{"formula": "3C-silicon carbide", "sg": "F-43m", "case": "uniaxial [110] strain of -3%", "experiment": "unstrained SiC (F-43m): volume = 10.35 Å³/atom (diffraction)", "xc": "Vashishta (force field)", "volume [Å3/atom]": 10.2}
{"formula": "Al₂NiNb", "sg": "I-4m2", "xc": "GGA-PBEsol", "DOS near EF (about ±0.2 eV) [states/eV per atom]": 0.846, "average vF [10⁵ m/s]": 2.901}
{"formula": "Y2ScGaN4", "sg": "P4mm", "xc": "LDA", "calculated bandgap energy [eV]": 0.19}
{"formula": "Al₂TaTi", "sg": "C2/m", "case": "uniaxial [010] strain of +1.5%", "xc": "r²SCAN", "DOS near EF (about ±0.4 eV) [states/eV per atom]": 0.571}
{"formula": "In4GaSb5", "sg": "R3m", "case": "+0.5% uniaxial strain along [11-20]", "xc": "GGA-PBE", "a-axis length [Å]": 4.636, "c lattice constant [Å]": 56.73, "volumetric mass density [g cm⁻³]": 5.351, "mean nearest-neighbour distance [Å]": 2.818, "minimum first-shell distance around Ga [Å]": 2.703, "maximum first-shell Ga–neighbour separation r_max [Å]": 2.797}
{"formula": "CoCdF₄", "sg": "Cmmm", "case": "constrained to the MgCoF₄ lattice", "xc": "PET-OMat-S (machine-learned potential)", "remark": "without LO-TO splitting", "maximum zone-center phonon frequency (no LO-TO splitting) [cm⁻¹]": 604}
{"formula": "ZrNb3C4", "sg": "R-3m", "case": "+2% biaxial strain in the (0001) plane", "xc": "CHGNet 0.3.0 (machine-learned potential)", "strain-induced change in total energy [meV per atom]": 10.96, "⟨σ∥⟩ (tension positive) [GPa]": 7.400}
{"formula": "GaMgSe₂I", "sg": "P2/m", "xc": "GGA-PBEsol", "remark": "doubtful", "static k value": 19.2}
{"formula": "MoWTaS₆", "sg": "P3m1", "case": "-0.75% isotropic strain within the (0001) plane", "xc": "rVV10", "volume [Å3/atom]": 18.7}
{"formula": "Au₂Sc", "sg": "I4/mmm", "xc": "GGA-PBEsol", "calculated bandgap energy [eV]": 0.00}
{"formula": "VNbO₅", "sg": "Cm", "xc": "mBJ", "calculated minimum direct band gap [eV]": 2.740}
{"formula": "delta′-Ti2N", "sg": "I41/amd", "case": "-2% biaxial strain in the (001) plane", "experiment": "unstrained Ti2N (I41/amd): volume = 12.58 Å³/atom (diffraction)", "xc": "PET-OMAD-S (machine-learned potential)", "volume [Å3/atom]": 12.0}
{"formula": "VAlS₄", "sg": "Cmmm", "xc": "SevenNet-0 (machine-learned potential)", "formation energy per atom [eV/atom]": -0.66}
{"formula": "BaAl4", "sg": "I4/mmm", "xc": "SevenNet-l3i5 (machine-learned potential)", "remark": "without LO-TO splitting", "maximum zone-center phonon frequency (no LO-TO splitting) [cm⁻¹]": 299}
{"formula": "HgCdSe₂", "sg": "P-4m2", "xc": "r2SCAN+rVV10", "relative total energy (P3m1 phase taken as zero) [meV per atom]": -1.12}
{"formula": "HgSbO₂", "sg": "R-3m", "xc": "r²SCAN", "DOS near EF (about ±0.2 eV) [states/eV per atom]": 0.525, "average vF [10⁵ m/s]": 2.664}
{"formula": "GaBAl₂N₄", "sg": "P3m1", "xc": "AM05", "hole conductivity effective mass (directional harmonic mean) [m0]": 0.717}
{"formula": "Mo₂W₂Se₃Te₅", "sg": "Pm", "case": "uniaxial [010] strain of +1.5%", "xc": "r2SCAN+rVV10", "DOS near EF (about ±0.4 eV) [states/eV per atom]": 0.272, "strain-induced change in total energy [meV per atom]": 1.976, "uniaxial stress (tension positive) [GPa]": 1.590}
{"formula": "Fe2Co3Ni3", "sg": "P-4m2", "case": "-2.4% biaxial strain in the (001) plane", "xc": "GGA-PBEsol", "DOS near EF (about ±0.2 eV) [states/eV per atom]": 0.799, "spin polarization ratio near the Fermi energy [%]": -59.83, "highest spin moment of any atom [Bohr magnetons]": 2.679, "strain-induced change in total energy [meV per atom]": 12.52, "⟨σ∥⟩ (tension positive) [GPa]": -7.589}
{"formula": "AgLi3H8N4", "sg": "I-4", "case": "+3% biaxial strain in the (001) plane", "xc": "AM05", "average electron effective mass [m0]": 0.50}
{"formula": "HfZr2NbO8", "sg": "P-4m2", "case": "at 8 GPa", "xc": "r²SCAN", "remark": "doubtful", "DOS near EF (about ±0.4 eV) [states/eV per atom]": 0.249}
{"formula": "Nb₄KO₅F", "sg": "P4/mmm", "experiment": "volume = 13.15 Å³/atom (diffraction)", "xc": "SevenNet-l3i5 (machine-learned potential)", "volume [Å3/atom]": 13.7}
{"formula": "AlBSb₂", "case": "two-dimensional crystal", "xc": "revPBE+D3(BJ)", "VBM depth below vacuum [eV]": 4.59}
{"formula": "Al₂PAs", "sg": "R3m", "case": "constrained to the Ga₂PAs lattice", "xc": "SevenNet-0 (machine-learned potential)", "B0 [GPa]": 77}
{"formula": "Fe3PtNi8", "sg": "Pmmm", "xc": "GGA-PBEsol", "net magnetic moment μ [μB/atom]": 1.14}
{"formula": "WSSe", "sg": "P-6m2", "xc": "PBE+D3(BJ)", "frequency of the lowest Γ-point optical mode (negative values denote imaginary frequencies) [cm⁻¹]": 19.33, "average electronic part of the relative permittivity": 12.43, "direction-averaged n(0)": 3.525}
{"formula": "Cd₂STe", "sg": "P3m1", "case": "+4.5% (0001) biaxial strain, out-of-plane dimension fixed", "xc": "MACE-MPA-0 (machine-learned potential)", "frequency of the lowest Γ-point optical mode (negative values denote imaginary frequencies) [cm⁻¹]": 35.95}
{"formula": "LaCa₃Ge₈", "sg": "P-4m2", "case": "+1% isotropic strain within the (100) plane", "xc": "PET-OMAD-S (machine-learned potential)", "volume [Å3/atom]": 23.1}
{"formula": "Cr₂LaBO₆", "sg": "R32", "xc": "GGA-PBE", "highest spin moment of any atom [Bohr magnetons]": 2.546}
{"formula": "WTiGe", "sg": "P-62m", "case": "under an applied pressure of 3 GPa", "xc": "GGA-PBEsol", "volume [Å3/atom]": 15.2}
{"formula": "NaLiO2", "sg": "P63/mmc", "xc": "r²SCAN", "remark": "doubtful", "hole conductivity effective mass (directional harmonic mean) [m0]": 2.329}
{"formula": "Al₄SbAs₃", "sg": "P3m1", "xc": "RPBE+D3", "average electron effective mass [m0]": 0.15}